Formula & Symmetry & System & Method & Remark & Result & expt. \\
\hline
TiPtSi2 & Pmn21 & (100) surface, 3.6 Å film & PBEsol & - & average DOS within approximately ±0.2 eV of the Fermi level 0.792 states/eV per atom & - \\
M-YTaO4 & C2/c & - & r2SCAN+D3(BJ)-ATM & - & V/N 12.2 Å³/atom & YTaO4 (P2/c): volume 12.25 Å³/atom (diffraction) \\
ScAlN2 & P3m1 & Si substituting for N (next to 3 Al and 1 Sc), 1 in 18 & PBEsol & - & a-axis lattice constant 3.385 Å; unit-cell parameter c 5.165 Å; average distance from the dopant site to its 4 nearest neighbors 2.407 Å; ΔV_atom/V_atom 4.472 % & - \\
alpha-cadmium indium selenide & - & gallium on the cadmium site (Ga_Cd), 1 in 4 & PET-OMat-S (machine-learned potential) & - & ΔE_sub 0.10 eV & - \\
ScInAlGaN4 & Imma & - & PBEsol & - & V/N 10.4 Å³/atom & - \\
monoclinic Fe2GeS2Se & Pc, monoclinic & (010) surface plane, 16.9 Å film & MACE-MPA-0 (machine-learned potential) & - & surface energy γ 0.93 J m-2 & - \\
trigonal C5Si & P3m1, trigonal & neutral carbon vacancy defect (Vac_C) (site 1 of 5), under +0.75% of biaxial strain in the (0001) plane ({111} on the underlying cubic axes), 54-atom cell, Si-rich & PBE & doubtful: it includes the strain energy of another functional's geometry & formation energy E_f 0.88 eV & - \\
HfTaSSe3 & Cm & - & r2SCAN+D3(BJ) & doubtful: it includes the strain energy of another functional's geometry & ΔEf -1.28 eV atom⁻¹ & - \\
rock-salt SrS & Fm-3m & (110) surface, 12.9 Å film & PBE & - & ionization potential 4.14 eV & - \\
CsCl-type nickel monoaluminide & - & - & r2SCAN & - & average DOS within approximately ±0.2 eV of the Fermi level 0.413 states/eV per atom; average Fermi velocity 7.422 10⁵ m/s & - \\
GaP & - & (110) film, about 8 Å thick, with Sb for the outermost P & SCAN & - & calculated direct band gap 0.586 eV & - \\
hexagonal boron nitride & P-6m2, hexagonal & freestanding sheet, 1 layer & HSE06 & - & ionization potential 6.62 eV & - \\
monoclinic AgPt3Au2 & C2, monoclinic & - & optB88-vdW & doubtful: it includes the strain energy of another functional's geometry & ΔEf 0.03 eV atom⁻¹ & - \\
hexagonal barium titanium sulfide & P63/mmc, hexagonal & - & MACE-MPA-0 (machine-learned potential) & - & V/N 23.6 Å³/atom & volume 22.92 Å³/atom (diffraction) \\
monoclinic ordered Sc0.5In0.5N & P2/m, monoclinic & neutral indium vacancy defect (Vac_In) (site 2 of 2), 24-atom cell & r2SCAN & - & avg. 1NN radial relaxation around the defect (+ outward, − inward) 0.114 Å; displacement d_max of the most displaced host atom 0.122 Å & - \\
NaAuTe & P63/mmc & Sb substituting for Te, 1 in 8 & r2SCAN+rVV10 & doubtful: it includes the strain energy of another functional's geometry & ΔE_sub 0.76 eV & - \\